[DFT-PBEsol] titanium vanadium molybdenum oxide TiV₂MoO₆ (space group R3, rhombohedral), +2.4% biaxial strain in the (11-20) plane, other dimensions held (remark: doubtful): magnetic moment = 0.20 μB/atom
[BLYP] Mn-Au compound MnAu₂ (space group I4/mmm, tetragonal): magnetic moment = 1.36 μB/atom [experimental value: saturation moment per atom = 1.13 μB (tetragonal, in a saturating field, field-induced ferromagnetic state, fields up to 300 kOe, pulsed-field magnetization)]
[BEEF-vdW] VWS4 (space group Amm2): magnetic moment = 0.15 μB/atom
[DFT-HSE06] silver nickel vanadium sulfide AgNi₂VS₄ (space group P4̄2m, tetragonal), +2.4% uniaxial strain along [110], other dimensions held: magnetic moment = 0.25 μB/atom
[optB88-vdW] francium molybdenum silver bromide Fr₂MoAgBr₆ (space group Fm3̄m, cubic): magnetic moment = 0.30 μB/atom
[DFT-PBEsol] Mg-Mn-Fe-Pt compound Mg₃Mn₂FePt₆ (space group Cmmm, orthorhombic) (remark: not the ground state; doubtful: it relaxed to a cell whose proportions differ from the given one's by over 8%): magnetic moment = 1.00 μB/atom
[DFT-PBEsol] Mn-Fe-Co-Ni compound MnFeCoNi (space group I4̄m2, tetragonal) (remark: doubtful): magnetic moment = 0.24 μB/atom [experimental value: MnFeCoNi (fcc, Fm-3m): saturation moment per atom = 0.19 μB (as-cast, not at 0 K)]
[BEEF-vdW] Sc-Ir-Fe-Ga compound ScIrFeGa (space group F4̄3m, cubic): magnetic moment = 0.21 μB/atom
[r2SCAN+rVV10] zinc rhodium fluoride ZnRhF₆ (space group R3̄, rhombohedral), +2.4% biaxial strain in the (0001) plane, other dimensions held: magnetic moment = 0.12 μB/atom
[OFR2] full-Heusler MnCo₂Al: magnetic moment = 1.00 μB/atom [experimental value: saturation moment per atom = 0.99 μB (polycrystal, 5 K, SQUID magnetometry)]
[TM] CaMnF6 (space group R-3), -1.5% uniaxial strain along [0001]: magnetic moment = 0.38 μB/atom
[DFT-r2SCAN] sodium manganese antimonide NaMnSb (space group P4/nmm, tetragonal), -1.5% uniaxial strain along [100]: magnetic moment = 0.00 μB/atom